Compound  Symmetry  System  Method  Remark  Result  observed
Zn4MgO5(010) surface  Immm  t_film = 6.4 Å  r²SCAN+D3(BJ)  -  EA 3.33 eV  Zn0.8Mg0.2O (P63mc): electron affinity = 3.7 eV (film, UPS and UV-vis Tauc gap)
Sn5GaMg4(110) surface  P4/mmm  t_film = 4.7 Å  HSE  doubtful: it includes the strain energy of another functional's geometry  surface energy per unit area 0.50 J/m²  -
AlHg2AgSe4  I-42m  zinc substituting for mercury (Zn_{Hg}), substituted fraction x = 1/8  vdW-DF2  -  calculated HOMO-LUMO energy gap ΔEHL 0.025 eV  -
half-Heusler RhZrSb  -  -  DD-r²SCANH  -  calculated band gap 1.58 eV  -
AlY2LaO6  R3  -  GGA-PBEsol  -  mean clamped-ion dielectric constant 4.512; polarization-averaged long-wavelength refractive index 2.124; optical anisotropy Δn (ne − no) -0.123  -
GaIn6Te4Se3  Cm  -  BLYP  -  DOS within ~0.4 eV of EF 0.408 states/eV per atom  -
Co2Ti3(110) surface  P4/mmm  t_film = 8.3 Å  r²SCAN+rVV10  doubtful: it includes the strain energy of another functional's geometry  surface energy per unit area 2.39 J/m²  -
Cd2RaP2(101) surface  I4/mmm  t_film = 12.2 Å  GGA-PBEsol  -  calculated minimum direct band gap 0.534 eV  -